MACE-MPA-0 (machine-learned potential) gives TiAg [Pm-3m, No. 221] (on the lattice of LuAg) a bulk modulus B0 of 21 GPa. PBEsol predicts that antifluorite Rb2S (at 3 GPa) has a cell volume per atom of 33.2 A^3/atom. Experimentally, Rb2S (Fm-3m) at ambient pressure has a volume of 37.31 Å³/atom (diffraction). r2SCAN predicts that half-Heusler MnCoSb [F-43m] (remark: doubtful) has a cell volume per atom of 16.7 A^3/atom. PBE gives Si2GeSn [Pmm2] (-0.8% biaxial strain in the (001) plane) a calculated energy band gap of 0.00 eV. HSE06@PBE predicts that cubic HgF2 (on the lattice of CdF2) has a calculated energy band gap of 2.95 eV. PET-MAD-S 1.6 (machine-learned potential) predicts that Y3ScCu4 [Im-3m, No. 229] (-1.5% biaxial strain in the (001) plane) has a strain energy of 3.590 meV atom⁻¹ and an average in-plane stress (tensile positive) of -1.972 GPa. r2SCAN predicts that Sn3PtS8 [R-3m] has a harmonic average of the effective mass of holes over crystal directions of 1.009 m0. PW91 predicts that Ga2AlAs3 [Cm, No. 8] (-1.5% uniaxial strain along [100]) has a calculated energy band gap of 0.54 eV. rSCAN predicts that RuMo2Si6 [P-3m1] (at 6 GPa) has an electronic DOS in a window of about ±0.2 eV centered on the Fermi energy of 0.496 states/eV per atom. PET-OMat-S (machine-learned potential) predicts that ordered Hf0.5Zr0.5Se2 [I-4m2, No. 119] has a Hill-averaged shear modulus GH of 26.16 GPa, an isotropic Young's modulus in the Voigt–Reuss–Hill (VRH) scheme of 65.32 GPa, a C11 of 164.9 GPa, a C12 of 30.23 GPa, a C13 of 17.98 GPa and a C33 of 34.19 GPa. PBE predicts that V5Ga2Sn [Fmmm, No. 69] has a cell volume per atom of 14.9 A^3/atom. MACE-MPA-0 (machine-learned potential) gives L21 TaRu2Al a Hill-averaged shear modulus GH of 145.2 GPa, an isotropic Young's modulus in the Voigt–Reuss–Hill (VRH) scheme of 374.2 GPa, a C11 of 483.6 GPa, a C12 of 200.7 GPa, a C44 of 147.7 GPa and a polycrystalline Poisson's ratio ν (Hill average) of 0.289.